First-principles data

## hexagonal SSeTi (P63mc)
PW91 results
N(E) within ~0.2 eV of EF: 0.269 states/eV per atom

## TaTe2, sheet
PET-OMAD-S (machine-learned potential) results
mean 2D Young's modulus: 47.71 N/m

## rhombohedral C2CdMgS6 (R-3)
PET-OMat-S (machine-learned potential) results
elastic stiffness coefficient c44: 12.65 GPa
VRH Poisson's ratio: 0.329
longitudinal wave velocity of the polycrystalline aggregate: 4.853 km/s
polycrystalline transverse sound velocity: 2.451 km/s
Debye temperature (elastic): 302.4 K

## tetragonal CuW (P4/mmm), -3% isotropic strain within the (001) plane
rev-vdW-DF2 results
remark: doubtful
elastic strain energy: 21.59 meV/atom

## tetragonal N5Sb4 (I4/m)
DFT (r2SCAN) results
N(E) within ~0.2 eV of EF: 0.236 states/eV per atom

## orthorhombic NiSi4Ti (F222)
DFT-PBE results
V/N: 13.4 A^3/atom

## orthorhombic HfO8Ti2V (Pmmm), +5.4% [010]/[001] shear strain
DFT-PBE results
remark: doubtful
N(E) within ~0.4 eV of EF: 0.246 states/eV per atom
spin polarisation of the electronic states near the Fermi level: 94.71 %

## monoclinic O8Sb2Zn3 (C2/c)
DFT-PBE results
me*: 0.30 m₀

## trigonal ClCu2Sb (P3m1)
PBE+D3(BJ) results
N(E) within ~0.4 eV of EF: 0.383 states/eV per atom

## monoclinic GeSi5 (P2/m)
DFT-PBEsol results
calculated lowest direct bandgap: 0.566 eV

## cubic Ca4SeTe3 (Pm-3m)
DFT-PBE results
calculated lowest direct bandgap: 1.682 eV

## trigonal EuLaO3 (P3m1)
DFT-PBEsol results
polycrystalline shear modulus in the Voigt-Reuss-Hill approximation: 44.40 GPa
modulus of elasticity (Hill average): 119.0 GPa
elastic stiffness coefficient c11: 214.4 GPa
elastic stiffness coefficient c12: 126.3 GPa
elastic stiffness coefficient c13: 88.75 GPa
elastic stiffness coefficient c33: 134.2 GPa

## Pu2C3-type lanthanum sesquicarbide, ε_biax = +1.6% in the (001) plane, all other strains zero
DFT-PBE results
N(E) within ~0.4 eV of EF: 0.673 states/eV per atom
elastic strain energy: 5.609 meV/atom
direction-averaged in-plane stress σip (positive for tension): 3.199 GPa

## hexagonal MnSe (manganese selenide) (P63/mmc)
rSCAN results
largest local spin magnetic moment μ_spin: 4.084 Bohr magnetons

## cubic AlFe2Mo (Fm-3m), at the lattice parameters of CrFe2Al
DFT-PBE results
N(E) within ~0.2 eV of EF: 0.803 states/eV per atom
average vF: 2.142 10⁵ m/s
spin polarisation of the electronic states near the Fermi level: 76.71 %
largest local spin magnetic moment μ_spin: 0.393 Bohr magnetons

## orthorhombic Al3AsGa2P4 (Imm2)
MS2 results
hole effective mass (harmonic mean over directions): 0.309 m₀

## Na2HgI4 (I-4), +2% biaxial strain in the (001) plane, other dimensions held
HSE06@PBE results
calculated Eg: 3.23 eV

## orthorhombic Hg4PbS5 (Imm2), +1% isotropic strain within the (100) plane
DFT-PBE results
V/N: 28.9 A^3/atom

## SrMg2Bi2 (P-3m1), on the lattice of CaMg2Bi2
DFT-PBEsol results
me*: 0.27 m₀

## tetragonal TiS2 (titanium disulfide) (P42/nmc), P = 4 GPa
GFN1-xTB (tight binding) results
remark: doubtful
V/N: 16.4 A^3/atom
observed: TiS2 (C2/m) at ambient pressure: volume 39.12 Å³/atom (diffraction)

## triclinic Si3Sn5 (P1)
DFT-PBEsol results
N(E) within ~0.2 eV of EF: 0.286 states/eV per atom

## hexagonal SiO2 (silica) (P6422), -2.4% isotropic strain within the (11-20) plane
SevenNet-l3i5+D3(BJ) (machine-learned potential) results
V/N: 13.5 A^3/atom
observed: unstrained SiO2 (P6222): volume 13.23 Å³/atom (diffraction)

## cubic Tl2SnCl6 (thallium hexachlorostannate) (Fm-3m), P = 1 GPa
DFT-PBEsol results
remark: without LO-TO splitting
highest optical phonon frequency at Γ: 314 cm-1

## paraelectric LiNbO3 (R-3c), -0.5% biaxial strain in the (0001) plane
HSE06@PBE results
calculated lowest direct bandgap: 4.554 eV
observed: unstrained LiNbO3 (R3c): smallest direct gap 4.3 eV (single crystal, 298 K, direct transition)